Simulation summary

Calculations on tetragonal VRuCoAl [No. 99] with AM05 yield a density of states within about 0.2 eV of the Fermi level of 0.894 states/eV per atom, a mean Fermi velocity of 1.695 10⁵ m/s, a spin polarisation near the Fermi level of 34.42 % and a largest spin moment on one atom of 0.593 μB.

Calculations on rhombohedral Ni₇Co [No. 166] with HSE06 hybrid DFT yield a density of states within about 0.2 eV of the Fermi level of 0.492 states/eV per atom, a spin polarisation near the Fermi level of -57.36 % and a largest spin moment on one atom of 2.193 μB.

With TPSS, we obtain for cubic RbHgBr₃ [No. 221] (constrained to the CsHgBr₃ lattice) a density of states within about 0.2 eV of the Fermi level of 0.168 states/eV per atom.

Calculations on TaMo3 [Immm] with DFT (PBEsol) yield a density of states within about 0.2 eV of the Fermi level of 0.463 states/eV per atom and a mean Fermi velocity of 7.596 10⁵ m/s.

With PBEsol+SOC, we obtain for Ca2RhZnO6 [C2/m] a density of states within about 0.2 eV of the Fermi level of 0.399 states/eV per atom, a largest spin moment on one atom of 1.195 μB and a largest orbital moment on one atom, in size of 0.008 μB.

Calculations on orthorhombic Ca₂HfNb₃Ir₄ [No. 21] with DFT-LDA yield a density of states within about 0.2 eV of the Fermi level of 0.404 states/eV per atom.

Calculations on hexagonal NiCrSb₂ [No. 194] with optB86b-vdW (remark: not the ground state) yield a density of states within about 0.2 eV of the Fermi level of 0.722 states/eV per atom, a spin polarisation near the Fermi level of 1.38 % and a largest spin moment on one atom of 3.199 μB.

Calculations on Ta2Co3Cu [R-3m] with AM05 yield a density of states within about 0.2 eV of the Fermi level of 1.082 states/eV per atom.

Calculations on monoclinic Ni₃Sn₄ [No. 12] (-2.4% uniaxial deformation along [100]) with r2SCAN meta-GGA (remark: doubtful: the average over energy may be far from the value at the Fermi level itself, and can even change the other way) yield a density of states within about 0.2 eV of the Fermi level of 0.387 states/eV per atom.

Calculations on tetragonal Ag₂CoNiAl₄ [No. 99] (constrained to the Ru₂CoNiAl₄ lattice) with rVV10 yield a density of states within about 0.2 eV of the Fermi level of 0.295 states/eV per atom, a spin polarisation near the Fermi level of -8.49 % and a largest spin moment on one atom of 0.622 μB.

Calculations on rhombohedral AgCu₂In₄ [No. 166] with mBEEF yield a density of states within about 0.2 eV of the Fermi level of 0.348 states/eV per atom.

Calculations on tetragonal ZrTiZnGa [No. 119] (-1.2% biaxial strain parallel to (001)) with DFT-LDA yield a density of states within about 0.2 eV of the Fermi level of 0.738 states/eV per atom, a mean Fermi velocity of 3.636 10⁵ m/s, an energy relative to the unstrained cell of 1.926 meV/atom and a mean in-plane stress, positive in tension of -1.760 GPa.

With r2SCAN meta-GGA, we obtain for orthorhombic MnFe₃Co₃Pt [No. 25] a density of states within about 0.2 eV of the Fermi level of 0.550 states/eV per atom, a spin polarisation near the Fermi level of -52.00 % and a largest spin moment on one atom of 3.439 μB.

Calculations on trigonal Pd₂In₃ [No. 164] (+1.2% biaxial strain parallel to (0001)) with WC+SOC yield a density of states within about 0.2 eV of the Fermi level of 0.311 states/eV per atom.

Calculations on CoAsS [Pmn21] (started as Pmn21) with DFT (PBEsol) yield a density of states within about 0.2 eV of the Fermi level of 0.087 states/eV per atom and an energy relative to the Pca21 structure of 9.83 meV/atom.

With HSE06 hybrid DFT, we obtain for tetragonal FeCo₂Ga [No. 123] a density of states within about 0.2 eV of the Fermi level of 0.254 states/eV per atom, a spin polarisation near the Fermi level of -7.81 % and a largest spin moment on one atom of 3.155 μB.

With DFT-LDA, we obtain for orthorhombic NbW₃C₄ [No. 42] a density of states within about 0.2 eV of the Fermi level of 0.361 states/eV per atom.

Calculations on tetragonal VNi₅Cu₂ [No. 139] with HSE06 hybrid DFT yield a density of states within about 0.2 eV of the Fermi level of 0.304 states/eV per atom.

With HSE03, we obtain for monoclinic ZrPtSi₃ [No. 10] (constrained to the ZrNiSi₃ lattice) a density of states within about 0.2 eV of the Fermi level of 0.187 states/eV per atom.

With r2SCAN meta-GGA, we obtain for NbTaGe [I4/mmm] a density of states within about 0.2 eV of the Fermi level of 0.511 states/eV per atom, a shear modulus (Hill average) of 56.17 GPa, a Young's modulus (Hill average) of 153.0 GPa, an elastic constant C11 of 213.9 GPa, an elastic constant C12 of 188.2 GPa and an elastic constant C13 of 124.0 GPa.

With PBEsol+SOC, we obtain for gamma′-Co₄N (under biaxial strain of +2.25% in the (001) plane, other dimensions fixed) a density of states within about 0.2 eV of the Fermi level of 1.385 states/eV per atom, a largest spin moment on one atom of 1.927 μB and a largest orbital moment on one atom, in size of 0.155 μB. In the lab, Co4N (Pm-3m) shows an ordered moment of 1.43 μB (film, for Co, 300 K, XMCD).

With BLYP, we obtain for Ba2IrCuO6 [Fm-3m] a density of states within about 0.2 eV of the Fermi level of 1.241 states/eV per atom.

Calculations on Hf3Ta2AlC2 [P3m1] with r2SCAN meta-GGA yield a density of states within about 0.2 eV of the Fermi level of 0.561 states/eV per atom.

Calculations on MgLa3N [Pmmm] (-3% biaxial strain in the (010) plane) with r²SCAN+SOC yield a density of states within about 0.2 eV of the Fermi level of 0.950 states/eV per atom, an energy relative to the unstrained cell of 11.88 meV/atom and a mean in-plane stress, positive in tension of -2.199 GPa.